Computed values

HSE gives powellite (CaMoO4) a calculated widest gap near the Fermi level of 4.884 eV and a calculated gap between filled and empty levels of 4.884 eV. In the lab, CaMoO4 (I41/a) shows a band gap of 3.79 eV (tetragonal scheelite, powder, UV-vis diffuse reflectance). HSE predicts that orthorhombic ScFeO3 (Pnma, No. 62) (remark: doubtful: it includes the strain energy of another functional's geometry) has a formation energy of -2.7 eV per atom. r²SCAN gives In substituting for Ge in SnGeSi6 (Amm2) (1 in 4) a lattice constant a of 3.983 Å, a lattice constant b of 7.906 Å, a lattice constant c of 11.37 Å, a mean distance from the doped site to its 4 nearest neighbours of 2.583 Å and a change in volume per atom of 1.315 %. HSE predicts that Mn substituting for In in wolframite-type InVO4 (P2/c) (1 in 4) has a lattice constant a of 4.674 Å, a lattice constant b of 5.646 Å, a lattice constant c of 4.863 Å, a mean distance from the doped site to its 6 nearest neighbours of 2.078 Å and a change in volume per atom of -1.996 %. r2SCAN+D3(BJ)-ATM gives the (1 0 0) surface plane of orthorhombic LuCuO3 (Pnma, No. 62) (t_film = 12.2 Å) an ionization energy of 6.2 eV. GGA-PBEsol gives the (1 0 1) surface plane of tetragonal Fe5Co3Pd2 (P4/mmm, No. 123) (t_film = 10.8 Å) a surface energy of 2.5 J/m². r²SCAN predicts that orthorhombic Fe3CoNi12 (Amm2, No. 38) has a volume of 11 Å³ per atom. EAM (force field) predicts that tetragonal TiAg4 (I4/m, No. 87) has an elastic constant C44 of 49.58 GPa, a Poisson's ratio (Hill average) of 0.365, a longitudinal speed of sound in a polycrystal of 3.976 km/s, a transverse speed of sound in a polycrystal of 1.834 km/s and an elastic Debye temperature of 238.1 K. HSE predicts that a bismuth substitutional on copper (Bi(Cu)) in delafossite ScCuO2 (R-3m, No. 166) (1 of 7 replaced) has a calculated widest gap near the Fermi level of 0.992 eV, a calculated gap between filled and empty levels of 0.965 eV and a net spin moment of the cell of 2 μB. As measured, undoped ScCuO2 (3-layer polytype, R-3m) has an optical gap of 3.88 eV (powder, UV-vis absorption spectra). HSE12s predicts that a neutral copper vacancy (V(Cu)) in tetragonal Ba2CuAuO4 (P4/mmm, No. 123) (32 atoms per supercell) has a largest spin moment on one atom of 0.793 μB. HSE predicts that the (0 1 0) surface plane of orthorhombic Sc6Zn5Si (Cmmm, No. 65) (t_film = 21.0 Å) has a calculated band gap of 0.0 eV. TM predicts that a neutral C interstitial in SrLaAg2Ge2 (P-3m1) (24-atom cell, from the pure elements) (remark: doubtful: it includes the strain energy of another functional's geometry) has a formation energy of 1.7 eV. N12 gives a sulfur substitutional on arsenic (S(As)) (site 4 of 7) in monoclinic ordered InP0.125As0.875 (Cm, No. 8) (1 of 21 replaced) a calculated gap between filled and empty levels of 0.000 eV. r²SCAN predicts that a magnesium substitutional on zinc (Mg(Zn)) (10-fold site) in triclinic ZrCu2Zn10 (P-1, No. 2) (1 of 20 replaced) has a density of states within about 0.4 eV of the Fermi level of 0.276 states/eV per atom. r2SCAN-L gives a boron substitutional on tellurium (B(Te)) in NiAs-type ScTe (dopant: B, 5.56%) a density of states within about 0.4 eV of the Fermi level of 0.749 states/eV per atom. HSE predicts that trigonal ZrTaC2 (P3m1, No. 156) has a density of states within about 0.4 eV of the Fermi level of 0.210 states/eV per atom. PET-OMat-S (machine-learned potential) predicts that the (10-11) surface plane of hexagonal Hf2S (P63/mmc, No. 194) (t_film = 8.4 Å) has a surface energy of 1.6 J/m². PBE0-1/3 predicts that a neutral strontium vacancy (V(Sr)) in rhombohedral Sr3NiPtO6 (R-3c, No. 167) (44 atoms per supercell) (remark: doubtful) has a calculated widest gap near the Fermi level of 2.028 eV. HSE06+D3(BJ) gives an atomically thin sheet of tetragonal ZrTe (P4/nmm, No. 129) (2-layer stack) a work function of 3.6 eV. HISS gives Ga substituting for In in La4InTe3 (I4/mmm) (1 in 4) a density of states within about 0.4 eV of the Fermi level of 0.314 states/eV per atom. PBEsol+DMFT gives the (10-10) surface plane of trigonal KCrS2 (P-3m1, No. 164) (t_film = 12.4 Å) a largest lasting moment of a d shell in the paramagnet of 3.130 μB and a largest instantaneous moment of a d shell of 3.340 μB. PET-OMat-S (machine-learned potential) gives the (10-10) surface plane of trigonal Zr2N (P-3m1, No. 164) (t_film = 11.3 Å) a surface energy of 1.9 J/m². optPBE-vdW predicts that the (1 0 0) surface plane of orthorhombic ordered Hg0.5Zn0.5Se0.5Te0.5 (Pmn21, No. 31) (t_film = 8.5 Å) has an ionization energy of 5.4 eV. GGA-PBEsol gives a neutral titanium-on-antimony antisite (Ti(Sb)) (next to 6 Ti) in trigonal ordered Zr0.25Ti0.75Sb0.5P0.5 (P3m1, No. 156) (32 atoms per supercell) a density of states within about 0.4 eV of the Fermi level of 0.587 states/eV per atom. BEEF-vdW gives the (0 0 1) surface plane of YAP (YAlO3) (t_film = 10.3 Å) (remark: doubtful: it includes the strain energy of another functional's geometry) a surface energy of 1.5 J/m². PET-OMat-S (machine-learned potential) gives triclinic Ba3NiRu2Ir3Sb5As (P1, No. 1) a shear modulus (Hill average) of 23.06 GPa, a Young's modulus (Hill average) of 61.42 GPa, a highest zone-centre vibration of the computed cell of 239.4 cm⁻¹, an energy of mixing from Ba3NiRu2Ir3As6 and Ba3NiRu2Ir3Sb6 in the F222 structure of 3.548 meV/atom, a Poisson's ratio (Hill average) of 0.332 and a longitudinal speed of sound in a polycrystal of 3.250 km/s. BEEF-vdW predicts that a neutral platinum self-interstitial (Pt(i)) in tetragonal Y2PtN2 (I4/mmm, No. 139) (25-atom cell, μi = μi(pure element)) (remark: doubtful: it includes the strain energy of another functional's geometry) has a formation energy of 5.0 eV. N12 predicts that Ba6Cu3Al2Ga19 (P2) (far pair) (remark: doubtful) has a density of states within about 0.4 eV of the Fermi level of 0.357 states/eV per atom. GGA-PBEsol gives W substituting for Cr in CrTi3TaC5 (R3m) (1 in 4) a lattice constant a of 3.050 Å, a lattice constant c of 36.95 Å, a mean distance from the doped site to its 6 nearest neighbours of 2.131 Å and a change in volume per atom of 1.190 %. r²SCAN predicts that the (11-20) surface of Rb2HfF6 (P-3m1) (12.2 Å film) has a surface energy of 0.3 J/m². r²SCAN predicts that Br substituting for S in Ni5GeS2 (I4/mmm) (1 in 8) has a spin polarisation near the Fermi level of -1.86 % and a largest spin moment on one atom of 0.392 μB. LDA gives a bismuth substitutional on selenium (Bi(Se)) (site 2 of 3) in monoclinic As2Se3 (1 of 24 replaced) a net spin moment of the cell of 1.002 μB and a largest spin moment on one atom of 0.374 μB.